DFT results

When A15 V3Sn (space group Pm-3n) (+0.5% biaxial strain in the (001) plane) is calculated with BLYP, the electronic density of states near the Fermi level (within about 0.2 eV) is 1.502 states/eV per atom.
When a sheet of Al2SeS is calculated with PBE (remark: doubtful), the ionization energy is 6.28 eV.
We ran PBEsol on ZnO and found that its V/N is 11.8 Å³/atom. Experimentally, it has a volume of 11.90 Å³/atom (298 K, diffraction).
We ran PBE+U on Zn2V3O8 (space group #159) and found that its magnetic moment per atom is 0.23 Bohr magnetons per atom.
We ran PBE+U on LiEuIr (space group #62) and found that its magnetic moment per atom is 2.31 Bohr magnetons per atom.
When PrPd2Sb2 (space group #139) is calculated with MACE-MPA-0 (machine-learned potential), the formation energy is -0.80 eV per atom.
We ran PBE+D3(BJ) on CdGa2Pb2 (space group #65) and found that its electronic density of states near the Fermi level (within about 0.2 eV) is 0.496 states/eV per atom.
We ran PBEsol on NaO3Cl (space group #198) and found that its cell parameter a is 6.554 Å, its density is 2.511 g/cm3 and its ⟨dNN⟩ is 1.684 Å. As measured, it has a = 6.58 Å (G0_1 (NaClO3 type), diffraction) and a density of 2.5 g/cm³ (298 K).
When SbCo2GaO6 (space group #146) is calculated with r²SCAN, the magnetic moment per atom is 0.20 Bohr magnetons per atom.
When BaSrZr2O6 (space group Amm2) (+2.4% uniaxial strain along [001], other dimensions held) is calculated with LDA, the effective mass of electrons is 0.53 m_e.
When SnTiSe4 (space group #164) is calculated with PBE+D3(BJ), the electronic density of states near the Fermi level (within about 0.4 eV) is 0.270 states/eV per atom.
We ran rev-vdW-DF2 on ordered CuS0.5Se0.5 (space group #156) ([11-20] axis strained uniaxially by -1.5%) and found that its V/N is 18.3 Å³/atom.
When MgGa2GeN4 (space group #82) (+1.5% biaxial strain in (001), no Poisson relaxation) is calculated with PBEsol, the ΔE vs. the undeformed cell is 5.951 meV/atom and the mean biaxial stress (tension positive) is 5.344 GPa.
We ran r²SCAN on Ca3SiTe (space group #187) and found that its orientationally averaged effective hole mass (harmonic average) is 0.156 m_e.
When Ta2ReMoP4 (space group #156) is calculated with PBEsol, the electronic density of states near the Fermi level (within about 0.2 eV) is 0.408 states/eV per atom.
We ran PBEsol on Zn2TeS (space group P4/mmm) and found that its electronic density of states near the Fermi level (within about 0.2 eV) is 0.310 states/eV per atom and its average vF is 5.602 10⁵ m/s.